Ga4Al2P3Sb3 (space group P-4m2), P-4m2 order with 22% unlike pairs | PBE | volume 25.1 Å³ per atom
PtAg3 (space group Cmmm) | LDA | volume 15.6 Å³ per atom
LaPt2Si (space group R-3m) | PBEsol | volume 19.8 Å³ per atom
Mg2CdZn2O5 (space group R3m), uniaxially strained by -2% along [11-20] | SevenNet-0+D3(BJ) (machine-learned potential) | volume 12.8 Å³ per atom
In (space group P63/mmc) | PBEsol | volume 25.5 Å³ per atom [observed: In (I4/mmm): volume = 26.14 Å³/atom (diffraction)]
Ag5CuSn2 (space group Pm), -0.5% uniaxial strain along [100] | PET-OMat-S (machine-learned potential) | volume 18.7 Å³ per atom
Na2Mn3VO8 (space group R-3m) | PBEsol | volume 10.7 Å³ per atom
zinc-blende GaP (space group F-43m) | LDA | volume 19.7 Å³ per atom [observed: volume = 20.24 Å³/atom (diffraction)]
NaBaZrBiO6 (space group P4/nmm) | PBE | volume 14.9 Å³ per atom
CdZnS2 (space group Cm) | vdW-DF-cx | volume 22.4 Å³ per atom
Ag2HgTiO4 (space group P-3m1) | MACE-MPA-0 (machine-learned potential) | volume 14.4 Å³ per atom
BC8 Sn | PET-MAD-S 1.6 (machine-learned potential) | volume 32.2 Å³ per atom [observed: Sn (I41/amd): volume = 27.06 Å³/atom (298 K, diffraction)]
ScCu2InO4 (space group P-3m1), +2% biaxial strain in the (0001) plane | r2SCAN | volume 13.6 Å³ per atom
PtAgCu4 (space group Cm) | PBEsol | volume 12.9 Å³ per atom
In2SbBi (space group R3m), +1.6% biaxial strain in the (0001) plane | PBE+D3(BJ) | volume 37.7 Å³ per atom
Mg2Hg3Zn3S8 (space group P3m1), -1% (0001) biaxial strain | PBE | volume 23.1 Å³ per atom
β-PtAl | PET-MAD-S 1.6 (machine-learned potential) | volume 14.5 Å³ per atom
H (space group I4/mmm) | r2SCAN+D3(BJ) (remark: doubtful: it relaxed to a cell whose proportions differ from the given one's by over 8%) | volume 8.6 Å³ per atom
Sr2Cu2VO5 (space group Immm) | PBE+U | volume 13.4 Å³ per atom
In4PO4I (space group C2/m), +2% uniaxial strain along [100] | r2SCAN | volume 19.1 Å³ per atom
InAg3Li4S4 (space group P-43m) | LDA | volume 18.0 Å³ per atom
Ti3W2Cu5 (space group P3m1), at 10 GPa | EAM (force field) | volume 14.1 Å³ per atom
Li2AuBi (space group F-43m), at p = 7.5 GPa | PBEsol | volume 16.9 Å³ per atom [observed: Li2AuBi (F-43m) at ambient pressure: volume = 18.38 Å³/atom (diffraction)]
Si3Sn (space group Fm-3m) | PBEsol | volume 17.6 Å³ per atom